DFT results

| compound | symmetry | case | functional | remark | result | experiment |
|---|---|---|---|---|---|---|
| monoclinic Zn$_{2}$PbSeS$_{3}$ | Cm, #8 | - | PET-MAD-S 1.6+D3(BJ) (machine-learned potential) | - | formation energy -0.62 eV per atom | - |
| tetragonal ordered InAs$_{0.8}$Sb$_{0.2}$ | I-4, #82 | +3.6% shear strain between [001] and [110] | PET-OMat-S (machine-learned potential) | - | lowest optical phonon at the zone centre (negative if imaginary) 52.69 cm⁻¹ | - |
| ZrTi2GeO8 | Pmmm | - | PBEsol | doubtful: the cell and its end members may not have kept one structure | energy of mixing from Zr3GeO8 and Ti3GeO8 in the Pmmm structure 36.91 meV/atom | - |
| LaCu2Au | P4/mmm | - | r²SCAN | - | volume 20.3 Å³ per atom | - |
| HgBeZn2S2Se2 | P2 | +4.5% shear strain between [001] and [010] | MGGAC | - | computed smallest direct gap 2.195 eV | - |
| tetragonal Li$_{2}$ZnSiSe$_{4}$ | I-4, #82 | - | r²SCAN | - | formation energy -0.99 eV per atom | - |
| LaTeBr | P4/nmm | - | PET-OMAD-S (machine-learned potential) | - | volume 30.3 Å³ per atom | - |
| Cu2CdGeSSe3 | Cm, monoclinic | 4 GPa | LDA | doubtful: the gap is so narrow that the bands may be crossed or inverted | computed band gap 0.10 eV | - |
| tetragonal Mg$_{4}$LaSi$_{3}$ | P4/mmm, #123 | - | PBEsol | - | density of states within about 0.2 eV of the Fermi level 0.304 states/eV per atom; shear modulus (Hill average) 39.96 GPa; Young's modulus (Hill average) 99.30 GPa; elastic constant C11 127.5 GPa; elastic constant C12 25.97 GPa; elastic constant C13 39.66 GPa | - |
| trigonal Dy$_{2}$CN$_{2}$O$_{2}$ | P-3m1, #164 | - | PBEsol | - | density 6.886 g/cm³; mean distance to the nearest neighbour 1.795 Å; lattice constant a 3.693 Å; lattice constant c 8.105 Å; mean distance from the Dy site to its 7 nearest neighbours 2.363 Å | a = 3.727 Å (powder X-ray diffraction) |
| hexagonal vanadium ditelluride | P-6m2, #187 | +1% biaxial strain in the (0001) plane | rVV10 | - | largest spin moment on one atom 1.031 μB; energy relative to the unstrained cell 1.558 meV/atom; mean in-plane stress, positive in tension 0.969 GPa | - |
| cubic cobalt triantimonide | Im-3, #204 | at 1.5 GPa | DD-RSH-CAM | - | computed smallest direct gap 1.102 eV | CoSb3 (skutterudite, Im-3) at ambient pressure: band gap 0.2 eV (approximate value) |
| hexagonal Na$_{2}$AgAuSe$_{2}$ | P-6m2, #187 | - | PBEsol | without LO-TO splitting | highest zone-center phonon 184 cm⁻¹ | - |
| orthorhombic yttrium fluoroselenide | Pnma, #62 | - | LDA | - | volume 20.6 Å³ per atom | volume 21.28 Å³/atom (diffraction) |
| rhombohedral LiBiSSe | R3m, #160 | - | HSE06 | - | computed smallest direct gap 1.820 eV | - |
| Cs2KZrOH5 | I4mm | - | PBEsol | without LO-TO splitting | highest zone-center phonon 1444 cm⁻¹ | - |
| K5AuAs2 | R-3m | - | PBEsol | - | elastic constant C33 50.72 GPa; elastic constant C44 4.01 GPa; Poisson's ratio (Hill average) 0.321; longitudinal speed of sound in a polycrystal 2.929 km/s; transverse speed of sound in a polycrystal 1.504 km/s; elastic Debye temperature 159.2 K | - |
| monoclinic aluminum arsenate | P2$_{1}$, #4 | - | r²SCAN | doubtful | hole mass (harmonic mean over directions) 3.513 m_e | - |
| rhombohedral K$_{3}$AuSe$_{2}$ | R-3c, #167 | - | evGW@r2SCAN | - | computed smallest direct gap 4.645 eV | - |
| CsMgBeCl5 | P1 | - | r²SCAN | - | lowest optical phonon at the zone centre (negative if imaginary) 40.95 cm⁻¹ | - |
| tetragonal Cs$_{2}$ZnH$_{4}$ | I4/mmm, #139 | - | PBEsol | - | volume 17.4 Å³ per atom | - |
| tetragonal BeCd$_{4}$Te$_{5}$ | I-4, #82 | at 2 GPa | PBEsol | - | lowest optical phonon at the zone centre (negative if imaginary) 41.84 cm⁻¹ | - |
| SiSn | I212121 | - | PET-OMAD-S (machine-learned potential) | - | formation energy 0.12 eV per atom | - |
| MgIn3 | Pm-3m | - | MACE-MPA-0 (machine-learned potential) | - | volume 25.1 Å³ per atom | - |
| tetragonal Tl$_{3}$BiSe$_{4}$ | I4/mmm, #139 | - | PET-MAD-S 1.6 (machine-learned potential) | - | elastic constant C44 10.80 GPa; Poisson's ratio (Hill average) 0.335; longitudinal speed of sound in a polycrystal 2.685 km/s; transverse speed of sound in a polycrystal 1.336 km/s; elastic Debye temperature 146.1 K | - |
| CdCN2 | R-3m | +1.5% uniaxial strain along [1-100], other dimensions held | PET-OMat-S (machine-learned potential) | - | energy relative to the unstrained cell 1.004 meV/atom; uniaxial stress, positive in tension 1.529 GPa | - |
| InGa5B2Sb8 | R3m | -1% uniaxial strain along [11-20] | HISS | - | volume 26.2 Å³ per atom | - |
| B2NP | P-4m2 | +1.6% biaxial strain in the (001) plane | GFN1-xTB (tight binding) | - | electron effective mass 0.86 electron masses | - |
| rhombohedral ordered Mg$_{0.5}$Hg$_{0.5}$S | R-3m, #166 | - | HSE06 | - | computed smallest direct gap 2.974 eV | - |
| anti-CdI2-type tantalum hemicarbide | - | - | HSE06 | - | density of states within about 0.2 eV of the Fermi level 0.210 states/eV per atom; mean Fermi velocity 5.090 10⁵ m/s | - |
| tetragonal ordered Sc$_{2}$Si$_{0.5}$Ge$_{0.5}$S | I-4m2, #119 | - | HSE06 | - | formation energy -1.48 eV per atom | - |
| monoclinic ordered Cs$_{0.2}$K$_{0.4}$Rb$_{0.4}$F | C2/m, #12 | -3% uniaxial strain along [001] | r²SCAN | - | volume 21.7 Å³ per atom | - |